Computed values

Calculations on fcc copper with LDA yield a N(E) within ~0.4 eV of EF of 0.285 states/eV per atom.
With GGA-PBEsol, we obtain for monoclinic Sn3N2P2 in P21/m a lattice constant a of 8.146 Å, a lattice constant b of 3.924 Å and a c lattice constant of 9.370 Å.
Calculations on hexagonal Ga2SeS in P63mc with PET-OMat-S+D3(BJ) (machine-learned potential) yield a volume per atom of 23.0 Å³/atom.
With vdW-DF-cx, we obtain for rhombohedral LiCrSSe in R3m a highest spin moment of any atom of 2.924 μB.
With PBE+D4, we obtain for neutral N_i in trigonal GaAl5N3As3 in P3m1 (48-atom simulation cell) a N(E) within ~0.4 eV of EF of 0.143 states/eV per atom.
With LDA, we obtain for TiCo6Ge6 in P6/mmm a N(E) within ~0.4 eV of EF of 0.858 states/eV per atom.
With PBEsol+D3(BJ), we obtain for neutral V_S (site 1 of 2) in beta-NaFeO2-type lithium gallium sulfide (32-atom supercell, elemental reference states) (remark: doubtful: it includes the strain energy of another functional's geometry) a ΔEf of 3.18 eV.
With LDA, we obtain for Cl_Te (6-fold site) in a sheet of GeIn2Te4 (6.25% Cl doping) a N(E) within ~0.4 eV of EF of 0.249 states/eV per atom.
With RPBE, we obtain for neutral V_O (next to 2 Ge and 1 Sn) in orthorhombic SnGeO4 in Cmmm (24-atom simulation cell) a computed widest band gap in the vicinity of the Fermi level of 1.406 eV and a computed gap between the highest occupied and lowest unoccupied levels of 1.406 eV.
Measurements on Zn3WN4 (Pmn21) find a band gap of 4.0 eV (powder, diffuse reflectance). Calculations on orthorhombic Zn3WN4 in Pmn21 with GGA-PBEsol yield a computed band gap of 2.56 eV.
With GGA-PBE, we obtain for the (010) surface of IrWO5 in Amm2 (9.8 Å film) a work function φ of 5.01 eV.
Experiment gives bulk Sn (α, Fd-3m) a band gap of 0.0 eV (0 K). Calculations on a (0 0 1)-oriented surface of diamond cubic elemental tin (8.3 Å layer with hydrogen surface passivation) with GGA-PBE yield a computed band gap of 0.75 eV.
With GGA-PBE, we obtain for Fe_Co in rhombohedral MoCoNiSi3 in R3m (14.3% Fe doping) (remark: doubtful: the average over energy may be far from the value at the Fermi level itself, and can even change the other way) a N(E) within ~0.4 eV of EF of 0.518 states/eV per atom.
Experimentally, GaAl3O6 (alloy, R-3c) has a band gap of 7.88 eV (film, XPS energy-loss onset). Calculations on rhombohedral GaAl3O6 in R3 with LDA yield a computed widest band gap in the vicinity of the Fermi level of 4.681 eV and a computed gap between the highest occupied and lowest unoccupied levels of 4.681 eV.
Calculations on spinel SiGe2N4 with GGA-PBEsol (remark: doubtful) yield an energy of mixing ΔE_mix (reference states: Ge3N4 and Si3N4, both in space group Fd-3m) of 73.80 meV atom⁻¹.
In the lab, GaAlO3 (alloy, R-3c) shows a band gap of 6.45 eV (film, XPS energy-loss onset). Calculations on a (0001)-oriented surface of rhombohedral GaAlO3 in R-3 (8.9 Å thick film) with PBE0@PBE yield a computed Eg^dir of 6.019 eV.
With SevenNet-0 (machine-learned potential), we obtain for the (110) surface of B2 CoFe in Pm-3m (7.9 Å film) a surface energy γ of 1.96 J m⁻².
With WC, we obtain for a (11-20)-oriented surface of rhombohedral thallium arsenic selenide in R3m (14.7 Å thick film) an electron affinity χ of 3.69 eV.
With GGA-PBEsol, we obtain for a (0 1 0)-oriented surface of orthorhombic LaAsTe in Pnma (4.1 Å thick film) an ionization energy of 4.90 eV.
With MACE-MPA-0 (machine-learned potential), we obtain for orthorhombic PtPb4 in Ccce a ΔEf of -0.13 eV per atom.
Calculations on neutral V_Si (site 2 of 6) in rhombohedral Ge4Si3 in R3m (42-atom simulation cell) with GGA-PBEsol yield an average outward relaxation of the first-neighbor shell around the defect of -0.354 Å and a maximum host-atom displacement Δr_max of 0.399 Å.
With rev-vdW-DF2, we obtain for Bi_Mo in trigonal WMoSe3Te in P3m1 (1 out of 4) a substitution energy of 4.28 eV.
Calculations on face-centered cubic palladium with rSCAN yield a N(E) within ~0.2 eV of EF of 2.007 states/eV per atom and an avg. Fermi velocity vF of 2.977 10⁵ m/s.
With PET-OMat-S (machine-learned potential), we obtain for K_Tl in rhombohedral thallium(I) hexafluorophosphate in R-3m (1 out of 4) a substitution energy of -2.16 eV.
With MACE-MPA-0 (machine-learned potential), we obtain for cubic Ti12Al3InN4 in Im-3m a ΔEf of -1.00 eV per atom.
Calculations on In_Sn in rock salt tin(II) selenide in Fm-3m (1 out of 16) with GGA-PBE yield a substitution energy of 0.14 eV.
With r²SCAN, we obtain for neutral As_Al (site 2 of 2) in trigonal GaAl2As3 in P3m1 (24-atom simulation cell) a computed gap between the highest occupied and lowest unoccupied levels of 0.059 eV.
Calculations on trigonal Ti3CN2 in P-3m1 with PET-OMat-S (machine-learned potential) yield a ΔEf of -1.50 eV per atom.
With GGA-PBEsol, we obtain for neutral V_S (next to 2 Mo and 1 W) in a sheet of W2MoS6 (27-atom simulation cell) an ionization energy of 5.72 eV.
Calculations on a (1 0 0)-oriented surface of monoclinic Co2GeSi in C2/m (11.6 Å thick film) with r²SCAN yield a N(E) within ~0.2 eV of EF of 0.595 states/eV per atom.
Calculations on a 2D slab of monoclinic SnBeS2 in Cm (layer count 3) with r²SCAN+D3(BJ) (remark: doubtful) yield an ionization energy of 6.24 eV.
Calculations on tetragonal AlInN2 in P-4m2 with PET-OMat-S+D3(BJ) (machine-learned potential) yield a volume per atom of 12.8 Å³/atom.